Within r2SCAN, ZrV3C [#62] is found to have a calculated Eg of 0.00 eV. NaCuS2 [Cccm] was studied in HSE06, where its calculated Eg equals 1.00 eV. Within HSE06, Pb4SnSe5 [#166] (remark: without spin-orbit coupling) is found to have a calculated Eg of 0.47 eV. Cs2GeTe4 [#14] was studied in HSEsol, where its calculated Eg equals 1.94 eV. Within r²SCAN+rVV10, CuAlTeSe [#24] is found to have a calculated Eg of 1.17 eV. Within GW (G0W0@HSE06), RuP3 [#2] is found to have a calculated Eg of 1.71 eV. Within HSE06, NaGaSe2 [#140] is found to have a calculated Eg of 2.60 eV. BiGaO3 [Pcca] was studied in HSE06, where its calculated Eg equals 3.10 eV. Ag2HgGeSe2S2 [#5] was studied in G0W0 with spin-orbit coupling, where its calculated Eg equals 1.05 eV. Within HSE06, Si3As4 [P-43m] is found to have a calculated Eg of 0.93 eV. ScMo2O6 [#136] was studied in HSE06, where its calculated Eg equals 0.00 eV. When Cu11V6O26 (P-1) is measured, the band gap is 1.83 eV (film, spectroscopic ellipsometry). Within r²SCAN+U, Cu11V6O26 [#2] is found to have a calculated Eg of 1.84 eV. In experiments on Tl2Ge2Se5 (monoclinic), the band gap is 2.0 eV. Within GW (G0W0@HSE06), Tl2Ge2Se5 [#15] is found to have a calculated Eg of 2.66 eV. Y3IrO6 [#148] was studied in GW (G0W0@HSE06), where its calculated Eg equals 4.66 eV. Within HSE06, SrZn2As2 [P-3m1] is found to have a calculated Eg of 1.15 eV. Ba2Ca2As2O [#139] was studied in HSE06, where its calculated Eg equals 1.08 eV. Within r2SCAN, spinel CuAl5S8 is found to have a calculated Eg of 1.78 eV. Within r2SCAN, Ti5NbFe4 [P4/mmm] is found to have a calculated Eg of 0.00 eV. Experimentally, BaIn2Sb4 (Pnma) has a band gap of 0.1 eV (approximate). Within G0W0 with spin-orbit coupling, BaIn2Sb4 [#62] is found to have a calculated Eg of 0.53 eV. Within HSE06, BaTe4O9 [C2/c] is found to have a calculated Eg of 4.30 eV. monoclinic sodium aluminum hexafluoride was studied in HSE06, where its calculated Eg equals 9.53 eV. Ni7B3 [#186] was studied in r2SCAN, where its calculated Eg equals 0.00 eV. Within r²SCAN+rVV10, SiP4Se8 [#216] is found to have a calculated Eg of 0.39 eV. mullite-type Bi2Al4O9 was studied in r2SCAN, where its calculated Eg equals 3.31 eV. Cd2TeSe [#115] was studied in HSE06, where its calculated Eg equals 1.36 eV. Within DD-RSH-CAM with spin-orbit coupling, Cu2Ga2Te3S [#5] is found to have a calculated Eg of 1.58 eV. Within r2SCAN, ScPd2Sn2 [#59] is found to have a calculated Eg of 0.00 eV. BaZn2O3 [Immm] was studied in r2SCAN, where its calculated Eg equals 2.11 eV. Within DD-RSH-CAM with spin-orbit coupling, ZrSi2O6 [#15] is found to have a calculated Eg of 9.17 eV. Within HSE06, Ca5Ga6O14 [Cmc21] is found to have a calculated Eg of 4.91 eV. Within r²SCAN+rVV10, P4S10 [P-1] is found to have a calculated Eg of 2.65 eV. Within HSE06, Cu3AlS4 [#121] is found to have a calculated Eg of 0.00 eV.